Calculated properties

In the lab, HfN (Fm-3m) shows a shear modulus of 202 GPa (cubic), a Young's modulus of 498 GPa (rock salt, orientation average from single-crystal elastic constants), a C11 of 679 GPa (295 K, neutron scattering), a C12 of 119 GPa (rock salt) and a C44 of 150 GPa (rock salt).
Q: What does DFT-PBEsol give for delta-hafnium nitride?
A: The DOS within ~0.4 eV of EF is 0.289 states/eV per atom, the arithmetic mean of the Voigt and Reuss shear moduli is 168.8 GPa, the Young's modulus E in the Hill approximation is 423.6 GPa, the elastic modulus C11 is 639.8 GPa, the elastic modulus C12 is 111.4 GPa and the elastic modulus C44 is 124.1 GPa.

Q: What does DFT-PBEsol give for the (001) surface of CrB-type YbSi in Cmcm (7.7 Å film)?
A: The mean nearest-neighbour distance is 2.712 angstrom, the slab thickness between the outermost nuclei is 6.130 angstrom and the shortest nearest-neighbor distance is 2.360 angstrom.

Q: What does HSE06@PBE give for the (100) surface of CdHgS2 in Pca2_1 (10.8 Å film)?
A: The CBM depth below vacuum is 4.49 eV.

Task: estimate the DFT-PBEsol result for Li2ClF in P4/mmm.
Answer: enthalpy of formation -2.25 eV/atom

Experiment gives WMoSe2S2 (alloy, P63/mmc) an optical gap of 1.74 eV (nanostructure, UV-Vis absorbance).
Task: estimate the DFT-PBE result for V substituting for W in WMoSe2S2 in P-6m2 (1 in 4).
Answer: theoretical largest Eg near the Fermi energy 0.665 eV and theoretical energy gap between occupied and unoccupied states 0.000 eV

Task: estimate the DFT-PBE result for the (110) surface of GeSi3 in Pmn21 (10.4 Å film, hydrogen-capped).
Answer: CBM depth below vacuum 3.58 eV

Q: What does DFT-PBE give for the (010) surface of zirconium monogermanide in Pnma (7.9 Å film)?
A: The DOS within ~0.2 eV of EF is 0.528 states/eV per atom.

When bulk GeBiSbTe4 (trigonal, R-3m) is measured, the band gap is 0.2 eV.
Q: What does r2SCAN+rVV10 give for an atomically thin sheet of GeBiSbTe4 in Pm (2 layers) (remark: doubtful: the gap is so narrow that the bands may be crossed or inverted)?
A: The theoretical smallest valence-to-conduction band gap at the same k-point is 0.059 eV.

Task: estimate the DFT-PBE result for the Sb(Si) defect (next to 2 Ge and 2 Si) in Si2CGe in Pmm2 (1 in 16).
Answer: substitution energy E_sub 1.37 eV

Task: estimate the DFT-PBEsol result for Ba2ScGaO4F2 in I4/mmm.
Answer: BaGaO2F–BaScO2F mixing energy (P4/mmm endmembers as reference) -25.50 meV per atom

Q: What does DFT (LDA) give for the Ga(Sn) defect (site 2 of 2) in Sn3GeO8 in Immm (1 in 6) (remark: doubtful)?
A: The net spin magnetization integrated over the cell is 0.167 Bohr magnetons and the max. atomic spin moment ms is 0.024 Bohr magnetons.

Q: What does DFT-PBEsol give for the Zn(Al) defect in InGaAl2PAs3 in Amm2 (1 in 8)?
A: The lattice parameter along the a axis is 4.020 angstrom, the unit cell dimension b is 8.118 angstrom, the c-axis lattice parameter is 11.44 angstrom, the doped-site bond distance d_avg, averaged over the 4 nearest neighbours is 2.421 angstrom and the lattice volume change on a per-atom basis is -0.393 %.

Task: estimate the DFT-PBEsol result for the (11-20) surface of In2NAs in R3m (3.9 Å film).
Answer: CBM depth below vacuum 3.93 eV

Q: What does DFT-PBEsol give for the O(i)^0 defect in GeSi4 in C2 (30-atom cell, Ge-rich)?
A: The defect formation enthalpy ΔHf is -2.68 eV.

Q: What does DFT-PBEsol give for the (11-20) surface of SnSi3C4 in P3m1 (6.4 Å film)?
A: The CBM depth below vacuum is 4.56 eV.

Task: estimate the AM05 result for CdSnO3 in R32.
Answer: volume per atom 13.2 A^3/atom